{"compound": "PbCdSe2", "space_group": "R3m", "system": "neutral Pb vacancy, 28-atom cell", "method": "HSE", "computed largest eigenvalue gap in the neighborhood of the Fermi level [eV]": 1.875, "computed HOMO-LUMO gap [eV]": 0.000}
{"compound": "Ga4PAsSb2", "space_group": "I-4", "system": "N substituting for P, 1 in 4", "method": "DD-RSH-CAM", "computed largest eigenvalue gap in the neighborhood of the Fermi level [eV]": 0.708, "computed HOMO-LUMO gap [eV]": 0.708}
{"compound": "δ′-SrSiO3", "space_group": "P21/c", "method": "PBE0", "computed largest eigenvalue gap in the neighborhood of the Fermi level [eV]": 7.232, "computed HOMO-LUMO gap [eV]": 7.232}
{"compound": "Ag3NO3Se", "space_group": "No. 161", "system": "Bi-for-Se substitution, substituted fraction x = 1/4", "method": "GGA-PBEsol", "remark": "doubtful: the moment doesn't fit the electron count, so bands are partly filled on this k-mesh", "computed largest eigenvalue gap in the neighborhood of the Fermi level [eV]": 0.477, "computed HOMO-LUMO gap [eV]": 0.000}
{"compound": "SrBiAsO5", "space_group": "No. 2", "system": "S-for-O substitution (site 5 of 5), substituted fraction x = 1/30", "method": "r²SCAN", "computed largest eigenvalue gap in the neighborhood of the Fermi level [eV]": 3.651, "computed HOMO-LUMO gap [eV]": 3.651}
{"compound": "Ag3TiF7", "space_group": "No. 160", "system": "neutral H interstitial, periodic cell with 33 atoms", "method": "GGA-PBEsol", "computed largest eigenvalue gap in the neighborhood of the Fermi level [eV]": 1.199, "computed HOMO-LUMO gap [eV]": 0.000}
{"compound": "thortveitite (Sc2Si2O7)", "system": "Pd-for-Sc substitution, x_Pd = 16.7%", "method": "r²SCAN+rVV10", "computed largest eigenvalue gap in the neighborhood of the Fermi level [eV]": 2.500, "computed HOMO-LUMO gap [eV]": 0.988}
{"compound": "Al5Sb3Te3", "space_group": "No. 25", "system": "neutral Te-on-Sb antisite (site 2 of 2), periodic cell with 44 atoms", "method": "AM05", "computed largest eigenvalue gap in the neighborhood of the Fermi level [eV]": 0.750, "computed HOMO-LUMO gap [eV]": 0.000}
{"compound": "MgZn5SeTe5", "space_group": "No. 156", "method": "r²SCAN", "computed largest eigenvalue gap in the neighborhood of the Fermi level [eV]": 1.853, "computed HOMO-LUMO gap [eV]": 1.853}
{"compound": "Na2Mn3Cl8", "space_group": "No. 166", "method": "GGA-PBEsol", "computed largest eigenvalue gap in the neighborhood of the Fermi level [eV]": 1.681, "computed HOMO-LUMO gap [eV]": 1.681}
{"compound": "Na2MgH4Se2O10", "space_group": "No. 2", "method": "HSE", "computed largest eigenvalue gap in the neighborhood of the Fermi level [eV]": 5.970, "computed HOMO-LUMO gap [eV]": 5.970}
{"compound": "K2NiF4-type Ca2SiO4", "system": "Ni-for-Ca substitution, x_Ni = 25%", "method": "HSE", "computed largest eigenvalue gap in the neighborhood of the Fermi level [eV]": 4.012, "computed HOMO-LUMO gap [eV]": 4.012, "cell spin magnetic moment [Bohr magnetons]": 2, "maximum spin magnetic moment on a single atom [Bohr magnetons]": 1.681}
{"compound": "Cd4Zn3Te7", "space_group": "No. 44", "method": "DD-r²SCANH", "computed largest eigenvalue gap in the neighborhood of the Fermi level [eV]": 1.841, "computed HOMO-LUMO gap [eV]": 1.841}
{"compound": "Al6BAs7", "space_group": "No. 160", "method": "HSE", "computed largest eigenvalue gap in the neighborhood of the Fermi level [eV]": 1.076, "computed HOMO-LUMO gap [eV]": 1.076}
{"compound": "α-cristobalite GeO2", "space_group": "P41212", "system": "Li substituting for Ge, 1 in 8", "method": "HISS", "computed largest eigenvalue gap in the neighborhood of the Fermi level [eV]": 3.586, "computed HOMO-LUMO gap [eV]": 0.318, "cell spin magnetic moment [Bohr magnetons]": 1, "maximum spin magnetic moment on a single atom [Bohr magnetons]": 0.427, "measured": "undoped GeO2 (rutile, P42/mnm): band gap 4.68 eV (10 K, optical absorption)"}
{"compound": "ordered In0.25Ga0.5Al0.25As", "space_group": "No. 82", "method": "HSE", "computed largest eigenvalue gap in the neighborhood of the Fermi level [eV]": 1.444, "computed HOMO-LUMO gap [eV]": 1.444}